hexagonal Re3N (P-6m2, #187) was studied in DFT (r2SCAN), where its lattice constant a equals 2.815 Å, its lattice constant c equals 7.122 Å, its density equals 19.46 g/cm³, its mean distance to the nearest neighbour equals 2.289 Å and its mean distance from N to its 6 nearest neighbours equals 2.154 Å. As measured, Re3N (P-6m2) has a = 2.811, c = 7.154 Å.
Within DFT (r2SCAN), monoclinic Fe9Ge (C2/m, #12) (P = 10 GPa) is found to have a lattice constant a of 11.98 Å, a lattice constant b of 3.978 Å, a lattice constant c of 4.892 Å, a density of 8.513 g/cm³, a mean distance to the nearest neighbour of 2.425 Å and a shortest distance from Fe to its first shell of neighbours of 2.405 Å. In experiments on Fe0.9Ge0.1 (α solid solution, Im-3m) at ambient pressure, the density is 7.97 g/cm³ (heat treated at 1000 C).
orthorhombic ScAlTa2O8 (Imm2, #44) was studied in hybrid DFT (HSE06), where its lattice constant a equals 6.584 Å, its lattice constant b equals 6.618 Å, its lattice constant c equals 6.101 Å, its density equals 7.020 g/cm³ and its mean distance to the nearest neighbour equals 1.949 Å.
Within DFT (r2SCAN), orthorhombic LuPdP (Amm2, #38) is found to have a lattice constant a of 3.745 Å, a lattice constant b of 4.080 Å, a lattice constant c of 7.071 Å, a density of 9.603 g/cm³, a mean distance to the nearest neighbour of 2.574 Å and a mean distance from Pd to its 3 nearest neighbours of 2.356 Å.